DFT results

When monoclinic Bi4Se5Te (space group Cm, #8) is calculated with HSE06+D3(BJ), the calculated energy gap is 0.74 eV. When orthorhombic Al2Ir2NiZnZr3 (space group Amm2, #38) is calculated with HSE12s, the calculated energy gap is 0.00 eV. We ran DD-RSH-CAM on tetragonal GaNbO4 (space group I-4, #82) and found that its calculated energy gap is 9.44 eV. When tetragonal AlMo4Ru3 (space group P4/mmm, #123) (same cell size and shape as Ta4Ru3Al) is calculated with HISS, the calculated energy gap is 0.00 eV. When α-OSn (space group P4/nmm, #129) (-1% uniaxial strain parallel to [110]) is calculated with HSE06+D3(BJ), the calculated energy gap is 0.00 eV. Measurements on unstrained OSn (P4/nmm) find a band gap of 0.7 eV (indirect, optical absorption). When monoclinic LuO4W (space group P2/c, #13) is calculated with r²SCAN, the calculated energy gap is 0.00 eV. When tetragonal CrPdPt2 (space group P4/mmm, #123) is calculated with vdW-DF-cx, the calculated energy gap is 0.00 eV. When orthorhombic Br4Cs3Fr (space group Cmmm, #65) (under biaxial strain of -0.75% in the (010) plane) is calculated with r2SCAN+D3(BJ)-ATM, the calculated energy gap is 4.82 eV. When orthorhombic AlInMgS4 (space group P222, #16) is calculated with HSE, the calculated energy gap is 3.04 eV. When Ga2AlB2N5 (space group Imm2) (at 4 GPa) is calculated with HSE, the calculated energy gap is 4.21 eV. We ran B1WC on Li3SbTe4 (space group I-42m) and found that its calculated energy gap is 1.59 eV. When trigonal CdLiNaO2 (space group P3m1, #156) (under biaxial strain of +3% in the (11-20) plane) is calculated with r2SCANh, the calculated energy gap is 2.09 eV. We ran HSE on MgZr2Al (space group I4/mmm) and found that its calculated energy gap is 0.00 eV. When monoclinic Bi2Ga3InP2 (space group Pm, #6) is calculated with HSE, the calculated energy gap is 0.00 eV. When trigonal Ge5Se5SnTe (space group P3m1, #156) (at 0.5 GPa) is calculated with BEEF-vdW, the calculated energy gap is 0.52 eV. We ran r²SCAN on monoclinic Cd2SSe4Zn3 (space group Cm, #8) and found that its calculated energy gap is 1.48 eV. When monoclinic O2Sn (space group C2/m, #12) is calculated with OFR2, the calculated energy gap is 1.82 eV. Experiment gives O2Sn (rutile, P42/mnm) a band gap of 3.5 eV. We ran HSE on MgAsTe (space group Pmn21) and found that its calculated energy gap is 0.00 eV. We ran HSE on vacancy-ordered double perovskite Br6Cs2Ti and found that its calculated energy gap is 2.85 eV. In the lab, it shows an optical gap of 1.76 eV (diffuse reflectance). We ran r2SCAN+D3(BJ) on GaBP2 (space group P3m1) (+1% uniaxial strain along [1-100]) and found that its calculated energy gap is 0.57 eV. We ran GGA-PBEsol on orthorhombic CaCu4Si4Sr (space group Cmmm, #65) and found that its calculated energy gap is 0.00 eV. When rhombohedral S2Sn (space group R-3m, #166) (+1.5% uniaxial strain parallel to [1-100]) is calculated with HSE06+D3(BJ), the calculated energy gap is 2.03 eV. As measured, unstrained S2Sn (P-3m1) has a band gap of 2.28 eV (single crystal, XPS and inverse photoemission). We ran HSE12s on monoclinic SSeSi (space group P2/m, #10) and found that its calculated energy gap is 1.23 eV. When WGe2 (space group I4/mmm) is calculated with HSE, the calculated energy gap is 0.00 eV. We ran r2SCAN+D3(BJ) on MoSi2-type PdTi2 (space group I4/mmm, #139) (under biaxial strain of -1.5% in the (100) plane) and found that its calculated energy gap is 0.00 eV. When tetragonal MgSSe2Zn2 (space group I-4m2, #119) ((100) in-plane biaxial strain of +3%, no out-of-plane cell relaxation) is calculated with GLLB-SC, the calculated energy gap is 2.97 eV. We ran HSE03 on orthorhombic NiRe2Sn3 (space group Cmmm, #65) and found that its calculated energy gap is 0.00 eV. We ran rVV10 on h-BN (shear strain of +3% between the [1-100] and [0001] directions) and found that its calculated energy gap is 4.14 eV. Experimentally, unstrained BN (hexagonal, P63/mmc) has a band gap of 6.4 eV (approximate). We ran r2SCANh on monoclinic OsP4Ru (space group P2/m, #10) and found that its calculated energy gap is 1.26 eV. We ran mTASK on wurtz-stannite Ag2CdS4Si ((010) in-plane biaxial strain of +1.6%, no out-of-plane cell relaxation) and found that its calculated energy gap is 2.65 eV. Experiment gives unstrained Ag2CdS4Si (Pmn21) a band gap of 2.56 eV (powder, diffuse reflectance). When orthorhombic BiCuO4 (space group Cmmm, #65) is calculated with HISS (remark: doubtful: it relaxed to a cell whose proportions differ from the given one's by over 8%), the calculated energy gap is 0.00 eV. We ran DD-r2SCANH on tetragonal Br4I2K2LiSc (space group I4/m, #87) ((110) in-plane biaxial strain of +1.5%, no out-of-plane cell relaxation) and found that its calculated energy gap is 5.51 eV.